At the MACE-MPA-0 (machine-learned potential) level, CoNiSi2(001) surface (P21, #4) (film thickness 8.8 Å) shows a γ_surf of 1.46 J m-2.

According to vdW-DF-C09, a Mo substitutional on Ta in ordered LiTa0.5Nb0.5O3 (R-3, #148) (1 of 4 replaced) (remark: doubtful) has a total spin moment per cell of 0.333 μ_B and a largest on-site spin moment of 0.201 μ_B.

As measured, the (10-10) surface of GaN (P63mc) has an electron affinity of 4.06 eV ((10-10) face, scanning tunnelling spectroscopy in vacuum). According to HSE06@PBE, the (10-10) surface of gallium mononitride (GaN) (film thickness 11.0 Å) has a CBM depth below vacuum of 3.71 eV.

At the GGA-PBEsol level, a neutral S-on-Ag antisite in AgPS3 (C2/m, #12) (30-atom host supercell, chemical potentials taken from the elemental phases) shows an energy of formation of 1.20 eV.

According to LDA+SOC, an isolated sheet of ordered Hf0.5Zr0.5SeTe (P2/m, #10) (1 layer thick) has an average DOS within approximately ±0.2 eV of the Fermi level of 0.157 states/eV per atom.

At the GGA-PBEsol level, a Sc substitutional on Y in AlB2-type yttrium diboride (1 of 8 replaced) shows an energy of substitution of -0.50 eV.

According to MS2, diamond-cubic Ge (Fd-3m) has an average DOS within approximately ±0.4 eV of the Fermi level of 0.017 states/eV per atom.

At the rev-vdW-DF2 level, a Br substitutional on S (site 3 of 3) in ordered MoS0.75Te1.25 (Pm, #6) (1 of 6 replaced) shows an energy of substitution of 1.27 eV.